Computed values

Formula; Symmetry; System; Theory; Remark; Result; experiment
tetragonal InRu2Y3; P4/mmm; -; GAM; -; average volume per atom 22.5 A^3/atom; -
tetragonal SnInCu2Pt2; I4mm; -; DFT-LDA; -; average volume per atom 16.1 A^3/atom; -
trigonal HfScMg; P3m1; -; r2SCAN meta-GGA; -; "ρλ figure of merit for basal-plane transport 21.10 10⁻¹⁶ Ω m²; bulk resistivity × MFP, c direction 76.65 10⁻¹⁶ Ω m²"; -
orthorhombic IrV; -; -; PBEsol+DMFT; -; theoretical band gap Eg 0.00 eV; -
hexagonal PdCaP; P6_3/mmc; -; r2SCAN meta-GGA; -; "crystal density 4.936 g/cm^3; mean nearest-neighbour distance 2.610 Å; lattice parameter along the a axis 4.061 Å; c-axis length 8.362 Å; ⟨d⟩ from the Pd site to its 3 NNs 2.344 Å"; -
rhombohedral ordered Mg0.8Zn0.2Se; R-3m; -; DFT-LDA; doubtful: it includes the strain energy of another functional's geometry; heat of formation -1.10 eV per atom; -
orthorhombic ordered Mg0.6Zn0.2Cd0.2; Imm2; -; r2SCAN meta-GGA; -; softest optical mode frequency at q = 0 (negative if unstable) 37.57 cm^-1; -
Zr4HfRu; P4/mmm; -; optB88-vdW; -; N(E) within ~0.2 eV of EF 1.079 states/eV per atom; -
tetragonal NiTi2B2; P4/mbm; -; SevenNet-0 (machine-learned potential); -; softest optical mode frequency at q = 0 (negative if unstable) 131.0 cm^-1; -
YGe2NbO8; I-4; -; HSE06 hybrid DFT; -; heat of formation -2.48 eV per atom; -
GaBiSe; P21/m; -; DFT-LDA; -; directional harmonic mean hole mass ⟨1/mh*⟩⁻¹ 0.104 m_e; -
trigonal ordered Zn0.5Hg0.5Se0.25Te0.75; P3m1; -; r2SCAN meta-GGA; -; average volume per atom 30.5 A^3/atom; -
SrGe2Te3; P-3m1; -; DFT (PBEsol); without LO-TO splitting; ω_max(Γ) 164 cm^-1; -
tetragonal NaH2N; P-42_1m; -0.5% biaxial strain parallel to (001); HSE06+D3; -; average volume per atom 9.5 A^3/atom; unstrained NaH2N (Fddd): volume 11.79 Å³/atom (diffraction)
trigonal Cu2Cd2Ca3As4; P-3m1; -; PET-MAD-S 1.6+D3(BJ) (machine-learned potential); -; average volume per atom 21.2 A^3/atom; -
cubic Zn2Si; Fm-3m; -2% biaxial strain parallel to (001); r2SCAN meta-GGA; -; average volume per atom 16.3 A^3/atom; -
hexagonal Ga2FeSi; P6_3/mmc; -3.6% biaxial strain parallel to (0001); HSE06 hybrid DFT; without LO-TO splitting; ω_max(Γ) 463 cm^-1; -
rhombohedral Ba3P2O8; R-3m; under +2.25% shear between [1-100] and [11-20]; r2SCAN meta-GGA; -; static k value 13.6; -
rhombohedral Al2YSc2N5; R3m; under biaxial strain of +3% in the (0001) plane, other dimensions fixed; r2SCAN meta-GGA; -; theoretical minimum direct band gap 1.743 eV; -
tetragonal CdAuNi2; P4/mmm; uniaxially strained by -1% along [100]; PET-MAD-S 1.6 (machine-learned potential); -; softest optical mode frequency at q = 0 (negative if unstable) 96.54 cm^-1; -
monoclinic ordered SrMgPdSn0.5Ge1.5; C2; -; HISS; -; theoretical band gap Eg 0.00 eV; -
trigonal LiScSe2; P-3m1; -; vdW-DF3-opt2; -; average volume per atom 20.2 A^3/atom; -
BaNi2As2; I4/mmm; on the lattice of BaRu2As2; HISS; -; N(E) within ~0.2 eV of EF 0.532 states/eV per atom; -
D022 VNi3; I4/mmm; -; DFT-LDA; -; theoretical band gap Eg 0.00 eV; -